First-principles data

AgCuBr2 (P3m1), +1% biaxial strain in the (0001) plane
functional: PBE
hole mass (harmonic mean over directions): 0.544 m_e
energy relative to the unstrained cell: 0.612 meV/atom
mean in-plane stress, positive in tension: 0.386 GPa

Zr3NiSi4 (Pm), at 7.5 GPa
functional: PBEsol
calculated band gap: 0.00 eV

α-alane (AlH₃), at 1.5 GPa
functional: WC
lowest optical phonon at the zone centre (negative if imaginary): 275.2 cm⁻¹

SnNbMoSe₆ (No. 156), at 8 GPa
functional: SCAN
density of states within about 0.2 eV of the Fermi level: 0.355 states/eV per atom

W2RuFe3 (Ama2), -1% biaxial strain in the (010) plane
functional: PBEsol
net moment: 0.38 μB per atom

TiBiFe₂O₆ (No. 12)
functional: PBEsol
remark: not the ground state
density of states within about 0.2 eV of the Fermi level: 0.505 states/eV per atom
spin polarisation near the Fermi level: -31.30 %
largest spin moment on one atom: 1.723 μB

TaNbP₂ (No. 44), -3% biaxial strain in the (010) plane, other dimensions held
functional: PET-MAD-S 1.6 (machine-learned potential)
energy relative to the unstrained cell: 37.25 meV/atom
mean in-plane stress, positive in tension: -13.34 GPa

Y₂PF₃ (No. 65), at 6 GPa
functional: rVV10
calculated band gap: 0.65 eV

HfW₂S₃Se₃, 2D slab, +0.5% biaxial strain in its plane
functional: r²SCAN
energy relative to the unstrained cell: 0.742 meV/atom
mean in-plane stress, positive in tension: 0.725 N/m

MgCdZn₂S₄ (No. 156)
functional: mBJ
hole mass (harmonic mean over directions): 0.790 m_e

Hf₃PtSi₄ (No. 6)
functional: PBEsol
density: 10.66 g/cm³
mean distance to the nearest neighbour: 2.577 Å
lattice constant a: 5.302 Å
lattice constant b: 3.688 Å
lattice constant c: 6.774 Å
β of the conventional cell: 97.41 °

WSnSe₄ (No. 156), on the lattice of WSnS4
functional: r2SCAN+rVV10
mean distance to the nearest neighbour: 2.577 Å
mean distance from the Se site to its 3 nearest neighbours: 2.578 Å

MnRhNiSi (No. 216)
functional: RPBE
density of states within about 0.2 eV of the Fermi level: 0.785 states/eV per atom
mean Fermi velocity: 3.636 10⁵ m/s
spin polarisation near the Fermi level: -34.58 %
largest spin moment on one atom: 3.699 μB

CaCl2-type VO₂
functional: PBEsol
net moment: 0.33 μB per atom

Nb₂CrFe (No. 123)
functional: PBEsol
net moment: 0.07 μB per atom

HfZr₂TiO₈ (No. 115), at 8 GPa
functional: PBEsol
volume: 10.3 Å³ per atom

Ge7Si (P3m1), -1% biaxial strain in the (0001) plane
functional: PBE0
calculated smallest direct gap: 1.269 eV

ZrTi₃O₈ (No. 10), -2% biaxial strain in the (010) plane
functional: rigid-ion Morse (force field)
volume: 10.8 Å³ per atom

distorted inverse spinel LiCuVO₄
functional: r²SCAN
largest spin moment on one atom: 0.650 μB
measured: ordered moment = 0.31 μB (orthorhombically distorted inverse spinel, single crystal, for Cu, elastic neutron diffraction)

Li₂ZnSnS₄ (No. 121)
functional: PBE
remark: doubtful
hole mass (harmonic mean over directions): 0.623 m_e

Fe₅B₂Si (No. 140)
functional: AM05
density of states within about 0.4 eV of the Fermi level: 0.898 states/eV per atom
spin polarisation near the Fermi level: -42.03 %
largest spin moment on one atom: 2.068 μB

BaTiO₃ (No. 38), -2% biaxial strain in the (001) plane
functional: PET-OMAD-S (machine-learned potential)
energy relative to the unstrained cell: 11.24 meV/atom
mean in-plane stress, positive in tension: -7.327 GPa

TiTaNbAl9 (Fmm2)
functional: PBEsol
volume: 15.7 Å³ per atom

VCrSe₂ (No. 12), +2.4% uniaxial strain along [010], other dimensions held
functional: PBE
mean distance to the nearest neighbour: 2.583 Å
shortest distance from Cr to its first shell of neighbours: 2.571 Å
longest distance from Cr to its first shell of neighbours: 3.002 Å

Lu₃Mn₃Ga₂Si (No. 174)
functional: PET-OMat-S (machine-learned potential)
bulk modulus: 80 GPa

Ga₃AlAs₄ (No. 160)
functional: PET-OMAD-S (machine-learned potential)
energy of formation: -0.34 eV per atom

B1 CdSe
functional: r²SCAN
volume: 22.9 Å³ per atom
measured: CdSe (P63mc): volume = 28.05 Å³/atom (diffraction)

SnGe₉ (No. 44)
functional: r²SCAN
density of states within about 0.2 eV of the Fermi level: 0.009 states/eV per atom

Y₄AlN₅ (No. 166)
functional: optB88-vdW
mean electron mass: 0.23 electron masses

anti-CdCl2-type Cs₂O (No. 166), +2.4% biaxial strain in the (0001) plane
functional: r2SCAN+D3(BJ)
energy relative to the unstrained cell: 2.844 meV/atom
mean in-plane stress, positive in tension: 0.552 GPa

Cr₃Nb₂WN₆ (No. 65)
functional: PBEsol
volume: 9.6 Å³ per atom

V₃In₉Si (No. 194)
functional: PBE
net moment: 0.00 μB per atom